formula & symmetry & system & theory & remark & result & expt. \\
\hline
LiPd & P$\bar{6}$m2 & +3% biaxial strain parallel to (10$\bar{1}$0) & r²SCAN & without LO-TO splitting & highest phonon wavenumber at q = 0 (without LO–TO splitting) 349 1/cm & - \\
ordered AlP$_{0.25}$As$_{0.75}$ & R3m & - & PBE & - & volume 22.8 Å³/atom & - \\
YNbO4 & P-4m2 & at 5 GPa & PBEsol & - & volume 11.0 Å³/atom & YNbO4 (C2/c) at ambient pressure: volume 12.22 Å³/atom (diffraction) \\
KScMg2F8 & Cm & - & PBE & - & volume 13.6 Å³/atom & - \\
MnFeAs & P$\bar{6}$2m & -1.5% biaxial strain parallel to (10$\bar{1}$0) & PBE & doubtful & electronic DOS in a window of about ±0.2 eV centered on the Fermi energy 0.415 states/eV per atom; spin polarisation of the electronic states near the Fermi level -32.50 % & - \\
ordered Cd$_{0.5}$Zn$_{0.5}$WO$_{4}$ & P2 & -0.8% biaxial strain parallel to (100) & PBE0 & - & calculated energy band gap 5.03 eV & - \\
TiTaO$_{4}$ & P$\bar{4}$m2 & - & PBEsol & - & formation energy per atom -2.82 eV per atom & - \\
FePt (iron platinum) & Pm$\bar{3}$m & - & PBE & not the ground state & magnetic moment per atom 1.70 μB per atom & FePt (P4/mmm): net moment 1.7 μB/atom \\
Ta$_{2}$VC$_{2}$ & R$\bar{3}$m & - & LDA & - & N(E$_{F}$) 0.339 states/eV per atom & - \\
ordered ZnSe$_{0.5}$Te$_{0.5}$ & R3m & - & PET-MAD-S 1.6+D3(BJ) (machine-learned potential) & - & bulk modulus K 55 GPa & - \\
ordered CoGe$_{0.5}$Si$_{0.5}$ & P2$_{1}$ & [001]–[010] shear strain: +4.5% & PBE & - & E(ε) − E(0) 7.504 meV per atom; τ 4.550 GPa & - \\
Ta$_{2}$VC$_{2}$Si & I4mm & - & PBEsol & - & formation energy per atom -0.34 eV per atom & - \\
GaAl3O6 & Cm & +2.4% shear strain between [100] and [010] & PET-MAD-S 1.6 (machine-learned potential) & - & E(ε) − E(0) 2.115 meV per atom; τ 2.943 GPa & - \\
Mn$_{6}$Ti$_{2}$C$_{5}$ & R$\bar{3}$m & - & PBE & - & magnetic moment per atom 0.00 μB per atom & - \\
MnC2O6 & P21/c & spins alternating (001) planes & LDA & - & calculated E$_{g}$ (direct) 1.628 eV & - \\
SrScCu$_{10}$ & P6/mmm & under uniaxial strain of +3% in the [0001] direction & optB88-vdW & - & electronic DOS in a window of about ±0.4 eV centered on the Fermi energy 0.498 states/eV per atom & - \\